DFT results

According to PBEsol+D3(BJ), RbZn4As3 (P4/mmm) has a volume per atom of 20.5 A^3/atom. Experimentally, RbZn4As3 (P4/mmm) has a volume of 22.52 Å³/atom (200 K, diffraction). At the DFT-PBE level, Ba4Se3Te (No. 221) shows a volume per atom of 38.8 A^3/atom. According to DFT-PBE, BaCl2 (No. 189) ([0001] axis strained by -3%, remaining dimensions unchanged) has a calculated smallest direct gap of 4.455 eV. According to DFT-PBE, Hf2N5Nb2Zr (No. 166) (ε_biax = -2% in the (0001) plane) (remark: doubtful) has an energy difference ΔE with respect to the unstrained lattice of 13.96 meV atom⁻¹. According to DFT (LDA), rock salt MgO has an electron band mass of 0.35 mₑ. At the DFT-PBEsol level, CdSiTi2 (No. 74) shows a formation energy of -0.31 eV per atom. According to DFT-r2SCAN, YSc2InN4 (I-4m2) (+0.75% biaxial strain in the (001) plane) (remark: doubtful) has a static ε_r of 80.7. At the DFT-PBE level, BaLi2S2 (P-3m1) shows a volume per atom of 23.1 A^3/atom.